Calculated properties

Task: estimate the PBEsol result for LaY2O4I (P4/mmm) (keeping the LaBi2O4I lattice).
Answer: calculated smallest direct gap 2.154 eV

Q: What does HSE06 give for Li4OBr2 (I4/mmm) (+2% biaxial strain in the (110) plane)?
A: The calculated smallest direct gap is 6.031 eV and the hole mass (harmonic mean over directions) is 2.060 m_e.

Q: What does HSE06 give for ZnAlNO (Pmc21)?
A: The calculated smallest direct gap is 3.855 eV.

Task: estimate the r²SCAN+D3(BJ) result for C4H20B4Cl2N2O6 (P-1) (uniaxially strained by +0.8% along [010]).
Answer: calculated smallest direct gap 4.366 eV

Q: What does PBEsol give for Zn8S5Se2Te (P3m1) (remark: doubtful: the gap is so narrow that the bands may be crossed or inverted)?
A: The calculated smallest direct gap is 0.119 eV.

Task: estimate the MS0 result for ZnTl2CdF6 (P4/mmm) (at a pressure of 3 GPa).
Answer: calculated smallest direct gap 4.310 eV

Q: What does HSE06@PBE give for ZnN2O6 (Pa-3) (-2.4% uniaxial strain along [110], other dimensions held)?
A: The calculated smallest direct gap is 5.519 eV.

Task: estimate the B1WC result for ZrTeF2 (Pmmn).
Answer: calculated smallest direct gap 1.257 eV and median energy of the optical transitions 4.290 eV

Q: What does N12-SX give for AgNCO (Cmcm)?
A: The calculated smallest direct gap is 3.371 eV.

Q: What does LDA give for a sheet of WS2 (-0.5% biaxial strain in its plane)?
A: The calculated smallest direct gap is 1.849 eV.

Q: What does HSE06 give for M-Nb2O5?
A: The calculated smallest direct gap is 3.457 eV.
Experiment gives Nb2O5 (orthorhombic, Pbam) a band gap of 3.5 eV.

Q: What does EV93 give for InGa6As7 (R3m) ((0001) biaxial strain, ε = -2.4%)?
A: The calculated smallest direct gap is 0.609 eV.

Task: estimate the HSE06 result for Sc2CuAgTe4 (Ima2).
Answer: calculated smallest direct gap 1.145 eV

Task: estimate the rev-vdW-DF2 result for CaBaP2Te3Se3 (P1).
Answer: calculated smallest direct gap 1.219 eV

Task: estimate the LDA result for CO2 (Cc).
Answer: calculated smallest direct gap 7.196 eV

Q: What does MS-PBEl give for HfO2 (Pbcn) (uniaxially strained by +0.75% along [001])?
A: The calculated smallest direct gap is 5.019 eV.
In the lab, unstrained HfO2 (monoclinic, P21/c) shows a smallest direct gap of 5.61 eV (powder, 300 K, diffuse reflectance).